First-principles data

Crystal  Symmetry  Theory  Result  measured
tetragonal Zr2Pt2GaBi  No. 122  PET-OMat-S (machine-learned potential)  arithmetic mean of the Voigt and Reuss shear moduli 55.79 GPa; VRH Young's modulus 145.3 GPa; elastic stiffness constant C11 189.0 GPa; elastic stiffness constant C12 91.13 GPa; elastic stiffness constant C13 89.33 GPa; elastic stiffness constant C33 185.6 GPa  -
cubic Li2CaSi  No. 216  DFT-PBEsol  arithmetic mean of the Voigt and Reuss shear moduli 17.40 GPa; VRH Young's modulus 45.13 GPa; elastic stiffness constant C11 53.38 GPa; elastic stiffness constant C12 28.81 GPa; elastic stiffness constant C44 21.98 GPa  -
orthorhombic Na2AgAuF8  No. 69  PET-MAD-S 1.6 (machine-learned potential)  arithmetic mean of the Voigt and Reuss shear moduli 21.45 GPa; VRH Young's modulus 54.81 GPa; ω_max(Γ) of the simulation cell 567.1 1/cm; VRH Poisson's ratio 0.278; longitudinal acoustic velocity (polycrystalline average) 3.675 km s⁻¹; isotropic aggregate VS 2.039 km s⁻¹  -
monoclinic PdTe3Se2  No. 10  PET-OMAD-S (machine-learned potential)  arithmetic mean of the Voigt and Reuss shear moduli 19.28 GPa; VRH Young's modulus 50.39 GPa; ω_max(Γ) of the simulation cell 199.3 1/cm; VRH Poisson's ratio 0.307; longitudinal acoustic velocity (polycrystalline average) 3.166 km s⁻¹; isotropic aggregate VS 1.671 km s⁻¹  -
Ta3RhPt2  P4/mmm  PET-OMat-S (machine-learned potential)  arithmetic mean of the Voigt and Reuss shear moduli 97.24 GPa; VRH Young's modulus 255.5 GPa; elastic stiffness constant C11 423.8 GPa; elastic stiffness constant C12 94.79 GPa; elastic stiffness constant C13 154.3 GPa; elastic stiffness constant C33 402.5 GPa  -
cubic Pt2Mg3In  No. 224  PET-OMat-S (machine-learned potential)  arithmetic mean of the Voigt and Reuss shear moduli 19.01 GPa; VRH Young's modulus 52.62 GPa; ω_max(Γ) of the simulation cell 263.7 1/cm; energy relative to the composition-weighted average of PtIn2 and PtMg2 in their Fm-3m forms -23.06 meV/atom; VRH Poisson's ratio 0.384; longitudinal acoustic velocity (polycrystalline average) 3.663 km s⁻¹  -
monoclinic ordered Mg0.5Cd0.5HOF  No. 6  DFT-PBEsol  arithmetic mean of the Voigt and Reuss shear moduli 34.21 GPa; VRH Young's modulus 90.96 GPa; VRH Poisson's ratio 0.329; longitudinal acoustic velocity (polycrystalline average) 5.582 km s⁻¹; isotropic aggregate VS 2.816 km s⁻¹  -
cubic CuSnBi  No. 216  DFT-PBEsol  arithmetic mean of the Voigt and Reuss shear moduli 13.42 GPa; VRH Young's modulus 37.85 GPa; elastic stiffness constant C11 122.6 GPa; elastic stiffness constant C12 44.13 GPa; elastic stiffness constant C44 5.23 GPa; VRH Poisson's ratio 0.410  -
trigonal MgZn5S3Se3  No. 156  MACE-MPA-0 (machine-learned potential)  arithmetic mean of the Voigt and Reuss shear moduli 24.74 GPa; VRH Young's modulus 65.19 GPa; elastic stiffness constant C11 96.39 GPa; elastic stiffness constant C12 46.36 GPa; elastic stiffness constant C13 35.24 GPa; elastic stiffness constant C33 110.1 GPa  -
MgSiO3  C2/m  rigid-ion Morse (force field)  arithmetic mean of the Voigt and Reuss shear moduli 81.21 GPa; VRH Young's modulus 205.2 GPa; VRH Poisson's ratio 0.264; longitudinal acoustic velocity (polycrystalline average) 8.778 km s⁻¹; isotropic aggregate VS 4.973 km s⁻¹; θD from elastic constants 760.3 K  MgSiO3 (Ca-poor pyroxene): shear modulus 76 GPa; MgSiO3 (Pbca): Poisson's ratio 0.215 (295 K, Voigt-Reuss-Hill average of measured elastic constants), Debye temperature 732 K (single crystal, from elastic constants, mean sound speed from measured single-crystal elastic constants); MgSiO3 (Pnma): transverse speed of sound 6.56 km/s (isotropic average of Brillouin elastic constants); MgSiO3 (bridgmanite, Pnma): longitudinal speed of sound 10.94 km/s; MgSiO3 (phase not stated): Young's modulus 90 GPa (ceramic)
MgSnN2  Cm  SevenNet-l3i5+D3(BJ) (machine-learned potential)  arithmetic mean of the Voigt and Reuss shear moduli 55.32 GPa; VRH Young's modulus 143.6 GPa; VRH Poisson's ratio 0.298; longitudinal acoustic velocity (polycrystalline average) 6.152 km s⁻¹; isotropic aggregate VS 3.301 km s⁻¹; θD from elastic constants 455.5 K  -
Ti6AuTe2  P-62m  DFT-PBEsol  arithmetic mean of the Voigt and Reuss shear moduli 51.02 GPa; VRH Young's modulus 135.5 GPa; elastic stiffness constant C11 212.0 GPa; elastic stiffness constant C12 112.7 GPa; elastic stiffness constant C13 92.38 GPa; elastic stiffness constant C33 174.0 GPa  -
orthorhombic ordered Fe3Ga1.5Al0.5V  No. 71  MACE-MPA-0 (machine-learned potential)  arithmetic mean of the Voigt and Reuss shear moduli 93.65 GPa; VRH Young's modulus 239.6 GPa; ω_max(Γ) of the simulation cell 319.8 1/cm; energy relative to the composition-weighted average of Fe2GaAl and Fe2GaV in their Fm-3m forms -4.756 meV/atom; VRH Poisson's ratio 0.279; longitudinal acoustic velocity (polycrystalline average) 6.280 km s⁻¹  -
tetragonal PdCuMg2  No. 123  DFT-PBEsol  arithmetic mean of the Voigt and Reuss shear moduli 34.07 GPa; VRH Young's modulus 90.84 GPa; elastic stiffness constant C11 162.8 GPa; elastic stiffness constant C12 26.78 GPa; elastic stiffness constant C13 80.40 GPa; elastic stiffness constant C33 115.1 GPa  -
tetragonal AcSBr  No. 129  PET-MAD-S 1.6 (machine-learned potential)  arithmetic mean of the Voigt and Reuss shear moduli 16.78 GPa; VRH Young's modulus 45.52 GPa; elastic stiffness constant C11 76.21 GPa; elastic stiffness constant C12 52.36 GPa; elastic stiffness constant C13 31.04 GPa; elastic stiffness constant C33 93.50 GPa  -
monoclinic ordered Ga0.2Sc0.4In0.4N  No. 12  PET-OMAD-S (machine-learned potential)  arithmetic mean of the Voigt and Reuss shear moduli 108.9 GPa; VRH Young's modulus 273.7 GPa; VRH Poisson's ratio 0.257; longitudinal acoustic velocity (polycrystalline average) 7.055 km s⁻¹; isotropic aggregate VS 4.036 km s⁻¹; θD from elastic constants 593.0 K  -